First-principles data

According to r2SCAN+rVV10, LiLaOTe (No. 129) has a volume of 21.4 A^3/atom.

According to r2SCAN+rVV10, Hf₂PS₂ (No. 194) has a volume of 20.7 A^3/atom.

At the r2SCAN+U+rVV10 level, KFeSiO₄ (No. 216) shows a volume of 18.1 A^3/atom.

According to DFT-PBE, GaAsSe (No. 198) has a volume of 21.7 A^3/atom.

According to r2SCAN+D4, MoNICl₂ (No. 2) has a volume of 27.4 A^3/atom.

According to DFT-PBE, CdCrF₆ (No. 148) has a volume of 14.8 A^3/atom. When CdCrF6 (R-3) is measured, the volume is 13.42 Å³/atom (diffraction).

According to DFT (r2SCAN), MnIrAs (No. 11) has a volume of 15.9 A^3/atom.

According to r2SCAN+rVV10, Rb₂HfOF₄ (No. 62) has a volume of 17.3 A^3/atom.

According to r2SCAN+D4, CuBr (No. 221) has a volume of 18.8 A^3/atom. Experiment gives CuBr (F-43m) a volume of 23.03 Å³/atom (diffraction).

According to DFT-PBEsol, LiAcZrO₄ (No. 129) has a volume of 14.1 A^3/atom.

According to DFT (r2SCAN), SrCdSb₂ (No. 62) has a volume of 30.2 A^3/atom.

At the r2SCAN+rVV10 level, RbGeBr3 (I4/mcm) shows a volume of 32.1 A^3/atom. As measured, RbGeBr3 (Pna21) has a volume of 34.80 Å³/atom (diffraction).

At the r2SCAN+U level, Na₂CoO₃ (No. 70) shows a volume of 9.9 A^3/atom.

According to r2SCAN+rVV10, Rb2SiBrF5 (Pnma) has a volume of 18.7 A^3/atom.

According to DFT (r2SCAN), tetragonal CoSe has a volume of 19.9 A^3/atom. Experimentally, CoSe (P63/mmc) has a volume of 15.12 Å³/atom (diffraction).

At the DFT-PBE level, FeRh₄Al₃ (No. 229) shows a volume of 13.5 A^3/atom.

According to hybrid DFT (HSE06), RaCd2As2 (P-3m1) has a volume of 28.8 A^3/atom.

At the DFT-PBE level, V5C4P (P-6m2) shows a volume of 9.8 A^3/atom.

At the DFT (r2SCAN) level, Zr₂Pd₃CuIn₂ (No. 160) shows a volume of 17.5 A^3/atom.

At the r2SCAN+U+rVV10 level, FeMoCl6 (R3) shows a volume of 23.7 A^3/atom.

At the r2SCAN+U level, CrNb2O6 (Cmc21) shows a volume of 11.7 A^3/atom.

According to DFT-PBE, V₃NiN (No. 63) has a volume of 11.3 A^3/atom.

At the r2SCAN+rVV10 level, BaAgBi (No. 194) shows a volume of 32.7 A^3/atom. In experiments on it, the volume is 32.39 Å³/atom (diffraction).

At the DFT-PBE level, K₂NiTe₂ (No. 71) shows a volume of 32.1 A^3/atom.

At the DFT-PBE level, Th2OsTe (P63/mmc) shows a volume of 29.4 A^3/atom.

At the DFT (r2SCAN) level, AlB2-type YB₂ shows a volume of 12.1 A^3/atom. Experiment gives it a volume of 12.12 Å³/atom (diffraction).

According to DFT (r2SCAN), LaIr₃PtBe₄ (No. 129) has a volume of 13.8 A^3/atom.

At the DFT (r2SCAN) level, Rb₂HfF₆ (No. 63) shows a volume of 15.7 A^3/atom. As measured, Rb2HfF6 (P-3m1) has a volume of 17.43 Å³/atom (diffraction).

According to DFT (r2SCAN), perovskite BaZrS₃ (No. 62) has a volume of 24.8 A^3/atom.

According to DFT (r2SCAN), Mn₅PtGa₃ (No. 12) has a volume of 14.6 A^3/atom.

At the DFT (r2SCAN) level, PaN₂ (No. 14) shows a volume of 13.5 A^3/atom.

At the DFT (r2SCAN) level, cubic CsCaBr₃ shows a volume of 37.2 A^3/atom.